{"compound": "NbMo", "space_group": "P4/mmm", "system": "3/3 superlattice", "method": "vdW-DF2", "volume per atom [A^3/atom]": 17.9}
{"compound": "PdMg", "space_group": "P4/mmm", "measured": "PdMg (Pm-3m): volume = 15.19 Å³/atom (diffraction)", "method": "PBEsol", "volume per atom [A^3/atom]": 15.5}
{"compound": "InI", "space_group": "Cmcm", "system": "at 1 GPa", "measured": "InI (Cmcm) at ambient pressure: volume = 37.35 Å³/atom (diffraction)", "method": "LDA", "volume per atom [A^3/atom]": 31.7}
{"compound": "ordered AlP0.5As0.5", "space_group": "P-4m2", "method": "PBEsol", "volume per atom [A^3/atom]": 21.6}